Within r²SCAN, In2AlN3 (I-4m2) is found to have a harmonic average of the effective mass of holes over crystal directions of 0.278 m_0.

WMoS4 (P-6m2) (at 4 GPa) was studied in MACE-MPA-0+D3(BJ) (machine-learned potential), where its volume equals 16.9 Å³ per atom.

Within GW (G₀W₀@PBE), cubic CaTiO3 (Pm-3m) is found to have a calculated Eg (direct) of 3.840 eV. Experiment gives CaTiO3 (orthorhombic perovskite, Pnma) a smallest direct gap of 3.5 eV (Gamma-Gamma, approximate).

LuNi2Si2 (I4/mmm) (-3% biaxial strain in the (001) plane) was studied in optB88-vdW, where its D(E) averaged from about 0.2 eV below to about 0.2 eV above EF equals 0.722 states/eV per atom, its elastic strain energy equals 15.17 meV/atom and its average in-plane normal stress (+ tensile, − compressive) equals -5.787 GPa.

Within PBEsol, Bi2RuFeO6 (R3) (+3% biaxial strain in the (0001) plane, other dimensions held) (remark: doubtful) is found to have a magnetic moment per atom of 0.38 Bohr magnetons per atom.

Within PET-MAD-S 1.6 (machine-learned potential), Sr2TiSnO6 (P4/mmm) (P4/mmm order with 33% unlike pairs) is found to have a total energy with respect to the Fm-3m-ordered phase of 10.07 meV/atom.

KMnBi (P4/nmm) was studied in HSE06, where its calculated band-gap energy equals 1.18 eV.

Within PBEsol, hcp elemental cadmium is found to have a volume of 21.1 Å³ per atom. Measurements on it find a volume of 21.59 Å³/atom (diffraction).

Within PBEsol, Pb2ZrTiO6 (lead zirconate titanate 50/50) (P4mm) is found to have a lowest ω_opt(Γ) (< 0 if imaginary) of 40.16 cm⁻¹, a relative permittivity εr (electronic contribution, averaged over directions) of 6.542, a long-wavelength refractive index n∞ averaged over polarisation directions of 2.558 and a Δn (ne − no) of -0.085. Measurements on PbZr0.5Ti0.5O3 (alloy, P4mm) find a refractive index of 2.54 (film, ellipsometry at 633 nm). Measurements on PbZr0.5Ti0.5O3 (perovskite, P4mm) find an electronic permittivity of 5.64 (film, spectroscopic ellipsometry).

Within rev-vdW-DF2, corundum-type diindium trisulfide (+2% biaxial strain in the (10-10) plane, other dimensions held) is found to have an elastic strain energy of 8.410 meV/atom and an average in-plane normal stress (+ tensile, − compressive) of 2.799 GPa.

CoPdPt (I4mm) was studied in MACE-MPA-0 (machine-learned potential), where its compression modulus equals 209 GPa.

Within PET-MAD-S 1.6 (machine-learned potential), ThTiB4 (Cmmm) is found to have a volume of 11.2 Å³ per atom.

Within PBEsol, BaMnAu2 (P4/mmm) (+1% biaxial strain in the (110) plane) is found to have a magnetic moment per atom of 1.05 Bohr magnetons per atom.

Ni8GeSi7 (Pm) (+3.6% uniaxial strain along [001]) was studied in PBE, where its volume equals 12.5 Å³ per atom.

Cd3BeSe2Te2 (P3m1) was studied in SevenNet-l3i5+D3(BJ) (machine-learned potential), where its volume equals 28.4 Å³ per atom.

Within r²SCAN, Ta3VW2N6 (Pmm2) is found to have a volume of 10.3 Å³ per atom.

Within PBE, CaCu5-type LaCo5 (P6/mmm) (+1% biaxial strain in the (0001) plane) is found to have an a of 5.086 Å, a cell length c of 3.917 Å, a crystal density of 8.205 g/cc, a ⟨dNN⟩ of 2.529 Å, a minimum first-shell coordination distance d_min of Co of 2.448 Å and a longest Co bond length in the first coordination shell of 2.543 Å. When unstrained LaCo5 (P6/mmm) is measured, a = 5.12, c = 3.98 Å and the density is 8.03 g/cm³ (X-ray density).

Within LDA, Zn5S3Te2 (R3m) (-1% uniaxial strain along [11-20]) is found to have an elastic strain energy of 0.604 meV/atom and a uniaxial stress (tension positive) of -0.884 GPa.

MgZn5O6 (P3m1) (+1% uniaxial strain along [1-100]) was studied in PBEsol, where its volume equals 11.8 Å³ per atom.

A sheet of WMoO6 (-0.8% biaxial strain in its plane) was studied in PET-MAD-S 1.6 (machine-learned potential), where its elastic strain energy equals 1.963 meV/atom and its average in-plane stress σ2D (+ tensile, − compressive) equals -2.280 N/m.

SnGeO4 (Cmmm) (+3% uniaxial strain along [001], other dimensions held) was studied in rigid-ion Morse (force field) (remark: without LO-TO splitting), where its highest-frequency Γ mode without LO–TO splitting equals 887 cm⁻¹.

Within LDA, Ge4STe3 (Pm) is found to have a volume of 24.2 Å³ per atom.

Within PBEsol, TaCoNi2Al2 (Amm2) is found to have a volume of 12.6 Å³ per atom.

Within r²SCAN, beta-cobalt metal is found to have a D(E) averaged from about 0.2 eV below to about 0.2 eV above EF of 0.647 states/eV per atom, an average vF of 5.391 10⁵ m/s, a spin polarization around the Fermi energy of -60.81 % and a largest atomic spin magnetic moment of 1.880 μ_B. In the lab, Co (cubic close-packed (fcc), nanocrystalline, Fm-3m) shows an ordered moment of 1.8 μB (film, 21.6 nm, for Co, 300 K, SQUID magnetometry).

Ta2NbWS8 (P-1) was studied in PET-MAD-S 1.6 (machine-learned potential), where its shear modulus (VRH average) equals 67.82 GPa and its Hill-averaged Young's modulus equals 158.0 GPa.

In3Sn (Cm) was studied in PBEsol, where its lowest ω_opt(Γ) (< 0 if imaginary) equals 34.80 cm⁻¹.

Within Stillinger-Weber (force field), Cd2SSe (P3m1) (+3% uniaxial strain along [0001]) is found to have an elastic strain energy of 7.113 meV/atom and a uniaxial stress (tension positive) of 2.900 GPa.

α-sodium vanadium trioxide was studied in PBE+U, where its a equals 10.90 Å, its b-axis lattice constant equals 9.785 Å, its cell length c equals 6.017 Å and its ∠(a, c) of the conventional cell equals 110.4 deg. Experiment gives NaVO3 (C2/c) a = 10.543, b = 9.458, c = 5.876 Å (powder XRD, on the paper's own axes).

Within PBEsol, C15b ZrNi5 is found to have a volume of 12.0 Å³ per atom.

KCuNbN2 (P-4m2) (-0.8% biaxial strain in the (100) plane) was studied in revTPSS, where its D(E) averaged from about 0.2 eV below to about 0.2 eV above EF equals 0.522 states/eV per atom.

Within PBE, cubic perovskite barium metatitanate (+1.8% shear strain between [110] and [001]) is found to have a harmonic average of the effective mass of holes over crystal directions of 1.206 m_0, an elastic strain energy of 1.553 meV/atom and a tangential stress of 2.123 GPa.

Sb4S2TeSeI4 (Pm) was studied in PBE+D3(BJ), where its a equals 8.648 Å, its b-axis lattice constant equals 4.110 Å, its cell length c equals 20.77 Å, its crystal density equals 5.691 g/cc, its ⟨dNN⟩ equals 2.792 Å and its ∠(a, c) of the conventional cell equals 90.04 deg.